Cs2Sn2O3 in R-3m
functional: DFT-LDA
m$_{e}$*: 0.24 m0

tetragonal MoPd$_{8}$ in I4/mmm
functional: vdW-DF-cx
near-Fermi-level density of states (DOS, window half-width ≈ 0.2 eV): 0.867 states/eV per atom

monoclinic Ag$_{5}$Ge in C2/m
functional: GGA-PBEsol
near-Fermi-level density of states (DOS, window half-width ≈ 0.2 eV): 0.301 states/eV per atom

Mg6Pd2Zn in P-3m1
functional: PET-MAD-S 1.6 (machine-learned potential)
remark: without LO-TO splitting
maximum zone-center phonon frequency (no LO-TO splitting): 315 cm^-1

rhombohedral CaPdZnGa in R3m
functional: WC
near-Fermi-level density of states (DOS, window half-width ≈ 0.2 eV): 0.503 states/eV per atom
average band velocity magnitude at E$_{F}$: 6.076 10⁵ m/s

trigonal CsAgSnCl$_{6}$ in P312
functional: DFT-LDA
ΔE$_{f}$: -1.2 eV/atom

TiCoCuAl in Pmm2
functional: SOGGA
average volume per atom: 13 Å³/atom

tetragonal Pd$_{2}$Cu$_{2}$InSn in I4mm
functional: vdW-DF-cx
remark: doubtful: it includes the strain energy of another functional's geometry
ΔE$_{f}$: -0.2 eV/atom

monoclinic Mg$_{4}$TaNbN$_{6}$ in C2
functional: r2SCAN+D3(BJ)-ATM
ΔE$_{f}$: -1.3 eV/atom

hexagonal Zr$_{2}$SbP in P6$_{3}$/mmc
functional: optB86b-vdW
near-Fermi-level density of states (DOS, window half-width ≈ 0.2 eV): 0.254 states/eV per atom

tetragonal Sr$_{2}$GeTe$_{2}$F$_{2}$ in P$\bar{4}$m2
functional: GGA-PBEsol
harmonic mean of the directional hole effective masses: 0.597 m0

trigonal VHfNbC$_{3}$ in P$\bar{3}$m1
functional: HSE06 hybrid DFT
near-Fermi-level density of states (DOS, window half-width ≈ 0.4 eV): 0.263 states/eV per atom

orthorhombic SrCaIr$_{4}$Ge$_{4}$ in Cmmm, (001) plane strained biaxially by +0.5%
functional: SCAN
near-Fermi-level density of states (DOS, window half-width ≈ 0.2 eV): 0.244 states/eV per atom
strain-induced change in total energy: 0.703 meV atom⁻¹
mean in-plane stress σ$_{∥}$ (positive = tensile): 1.295 GPa

HgZnSe2 in I-42d, on the lattice of CdZnSe2
functional: MS2
calculated bandgap: 0.4 eV

tetragonal RbBe$_{4}$As$_{3}$ in P4/mmm
functional: GAM
lowest zone-center optical phonon frequency (negative if imaginary): -62.87 cm^-1

orthorhombic magnesium gallium selenide in Cmcm
functional: rMS-RPBEl
near-Fermi-level density of states (DOS, window half-width ≈ 0.4 eV): 0.288 states/eV per atom

tetragonal CuGa$_{3}$P$_{2}$Te$_{2}$ in P$\bar{4}$m2
functional: WC
C33: 101.5 GPa
C44: 34.15 GPa
isotropic Poisson ratio (VRH): 0.302
longitudinal sound velocity v$_{l}$ (polycrystalline): 4.592 km s⁻¹
polycrystalline transverse sound velocity: 2.444 km s⁻¹
Debye temperature from elastic constants: 282.5 K

orthorhombic LiCuIn$_{2}$Te$_{2}$Se$_{2}$ in Fmm2
functional: PET-OMat-S (machine-learned potential)
Voigt–Reuss–Hill shear modulus: 16.43 GPa
isotropic Young's modulus in the Voigt–Reuss–Hill (VRH) scheme: 42.78 GPa
maximum phonon frequency at Γ (simulation cell): 325.9 cm^-1
LiCuIn$_{2}$Te$_{4}$–LiCuIn$_{2}$Se$_{4}$ mixing energy (I$\bar{4}$2m endmembers as reference): 13.1 meV atom⁻¹
isotropic Poisson ratio (VRH): 0.302
longitudinal sound velocity v$_{l}$ (polycrystalline): 3.374 km s⁻¹

orthorhombic cesium lead bromide in Pnma
functional: DD-r2SCANH
calculated E$_{g}$ (direct): 4.898 eV

monoclinic TiTa$_{4}$Mo in C2/m
functional: r2SCAN meta-GGA
calculated bandgap: 0.0 eV

orthorhombic V$_{2}$WGe$_{2}$Si$_{4}$ in C222
functional: HSE06 hybrid DFT
near-Fermi-level density of states (DOS, window half-width ≈ 0.2 eV): 0.225 states/eV per atom

modified-fluorite ruthenium dioxide
functional: r2SCAN meta-GGA
average volume per atom: 9 Å³/atom
experiment: RuO2 (P42/mnm): volume = 10.46 Å³/atom (diffraction)

tetragonal LiCu$_{2}$BiS$_{4}$ in I$\bar{4}$2m, (001) plane strained biaxially by -1.5%
functional: HSE06 hybrid DFT
average volume per atom: 21 Å³/atom

Cd2PtAg in P4/mmm
functional: r2SCAN-L
average volume per atom: 18 Å³/atom

rhombohedral Cd$_{2}$Sn$_{2}$SeTe$_{3}$ in R3m
functional: MACE-MPA-0 (machine-learned potential)
average volume per atom: 30 Å³/atom

Ac4SeS3Te2 in Cm
functional: GGA-PBEsol
bulk elastic modulus: 52 GPa

tetragonal SrCa$_{2}$Si in P4/mmm, lattice fixed to that of SrCa$_{2}$Ga
functional: r2SCAN+rVV10
near-Fermi-level density of states (DOS, window half-width ≈ 0.2 eV): 0.813 states/eV per atom
average band velocity magnitude at E$_{F}$: 3.971 10⁵ m/s

Ag2ZnSnTe4 in I-4, +0.75% biaxial strain in the (001) plane
functional: DFT-LDA
calculated bandgap: 0.0 eV

tetragonal W$_{2}$IrPt in P4/mmm
functional: DFT-LDA
ΔE$_{f}$: -0.3 eV/atom

rhombohedral Mg$_{3}$AlGaO$_{6}$ in R3m
functional: r2SCAN+D4
calculated bandgap: 3.8 eV

rhombohedral Ba$_{3}$SeO$_{6}$ in R$\bar{3}$
functional: GGA-PBEsol
C44: 41.41 GPa
isotropic Poisson ratio (VRH): 0.390
longitudinal sound velocity v$_{l}$ (polycrystalline): 4.714 km s⁻¹
polycrystalline transverse sound velocity: 2.005 km s⁻¹
Debye temperature from elastic constants: 270.4 K

tetragonal ScBiSe in I4/mmm
functional: HSE06 hybrid DFT
ΔE$_{f}$: -1.0 eV/atom